Within DFT-r2SCAN, monoclinic Fe1 Ge2 Hf1 Sc1 (space group C2/m, no. 12) is found to have a formation energy of -0.57 eV/atom.
tetragonal Al1 Cu1 Si1 Te4 (space group I-4, no. 82) (-3% equibiaxial strain in (001)) was studied in DFT-HSE06, where its calculated smallest direct gap equals 2.126 eV.
orthorhombic Co1 Ir2 W1 (space group Cmcm, no. 63) was studied in DFT-r2SCAN, where its lattice constant a equals 5.418 Å, its lattice constant b equals 9.333 Å, its lattice constant c equals 4.289 Å, its density equals 19.21 g/cm³, its mean distance to the nearest neighbour equals 2.624 Å and its shortest distance from W to another atom equals 2.625 Å.
Within DFT (LDA), tetragonal Co3 Fe1 Mn1 Ni3 (space group P4mm, no. 99) is found to have a calculated band gap of 0.00 eV.
cubic KCdF3 (cell parameters taken from RbCdF3) was studied in DFT-r2SCAN, where its calculated band gap equals 3.78 eV.
trigonal S7 Sn1 Y4 (space group P-3m1, no. 164) was studied in r2SCAN+rVV10, where its volume equals 25.2 Å³/atom.
Within vdW-DF2, tetragonal Ca2 Hf1 O6 Ti1 (space group I4/m, no. 87) (under uniaxial strain of +0.8% in the [100] direction) is found to have an energy relative to the unstrained cell of 0.437 meV/atom and a uniaxial stress, positive in tension of 1.525 GPa.
Within SevenNet-0 (machine-learned potential), monoclinic As2 Ba1 O8 Si1 (space group C2/m, no. 12) (remark: without LO-TO splitting) is found to have a highest zone-center phonon frequency of 926 cm-1.
Within HSEsol, monoclinic C2 Hg1 N2 Se2 (space group P2_1/c, no. 14) (uniaxial strain ∥ [010]: -3%, transverse dimensions constant) is found to have a calculated band gap of 3.10 eV.
tetragonal Ga7 N2 P5 (space group I-4m2, no. 119) (under uniaxial strain of +1.5% in the [001] direction) was studied in DFT-HSE06, where its calculated band gap equals 1.14 eV.
Within r2SCAN+rVV10, Co2Pt (space group Cmcm) (-2.4% uniaxial strain along [100]) is found to have a calculated band gap of 0.00 eV.
FeCoSi (space group Pnma) (at 7.5 GPa) was studied in DFT-r2SCAN (remark: doubtful), where its volume equals 10.6 Å³/atom.
Within DFT-HSE06, BaSrCdLaTe4 (space group Imma) (Imma order with 50% unlike pairs) (remark: doubtful: it includes the strain energy of another functional's geometry) is found to have a formation energy of -1.49 eV/atom.
Within SevenNet-l3i5 (machine-learned potential), tetragonal C4 Nb1 V5 (space group P4/m, no. 83) is found to have a formation energy of -0.26 eV/atom.
As measured, Y2SiO5 (C2/c) has a = 14.406, b = 6.728, c = 10.421 Å (diffraction, on the paper's own axes). As measured, unstrained Y2SiO5 (C2/c) has a density of 4490 kg/m³, or 4.49 g/cm³ (I2/a setting). X2-Y2SiO5 (+0.5% equibiaxial strain in (010)) was studied in DFT-r2SCAN, where its lattice constant a equals 14.51 Å, its lattice constant b equals 6.725 Å, its lattice constant c equals 10.48 Å, its density equals 4.389 g/cm³, its mean distance to the nearest neighbour equals 1.849 Å and its shortest distance from Si to its first shell of neighbours equals 1.619 Å.
Rb2Li2RhO4 (space group C2/m) was studied in DFT-PBEsol, where its largest spin moment on one atom equals 0.584 μB.
orthorhombic Ca1 Ir1 Pb2 (space group Cmcm, no. 63) (-2% equibiaxial strain in (001)) was studied in HSEsol, where its volume equals 23.0 Å³/atom.
monoclinic Ni1 Pt1 Te10 (space group C2/m, no. 12) (+2% equibiaxial strain in (001)) was studied in DFT-PBEsol, where its density of states within about 0.4 eV of the Fermi level equals 0.457 states/eV per atom, its energy relative to the unstrained cell equals 5.600 meV/atom and its mean in-plane stress, positive in tension equals 1.552 GPa.
PbBiAsO5 (space group P-1) was studied in DFT-HSE06, where its calculated smallest direct gap equals 4.494 eV, its hole mass (harmonic mean over directions) equals 1.217 m_e, its shear modulus (Hill average) equals 21.95 GPa, its Young's modulus (Hill average) equals 53.04 GPa, its Poisson's ratio (Hill average) equals 0.208 and its longitudinal speed of sound in a polycrystal equals 2.908 km/s.
Within DFT-r2SCAN, NiCuPTe2 (space group Cmc21) is found to have a volume of 20.1 Å³/atom.
Within DFT-PBEsol, HfN (space group P63/mmc) (-1.5% uniaxial strain along [0001]) (remark: doubtful) is found to have a mean Fermi velocity of 5.114 10⁵ m/s.
hexagonal Gd2O3 (+1.6% equibiaxial strain in (11-20), other strain components zero) was studied in rigid-ion Morse (force field), where its energy relative to the unstrained cell equals 10.21 meV/atom and its mean in-plane stress, positive in tension equals 2.991 GPa.
Within DFT-PBEsol, HgZn5Te6 (space group P3m1) is found to have a volume of 29.0 Å³/atom.
fluorite-type SiO2 (space group Fm-3m, no. 225) was studied in DFT-r2SCAN, where its energy relative to the Pa-3 structure equals 806.8 meV/atom.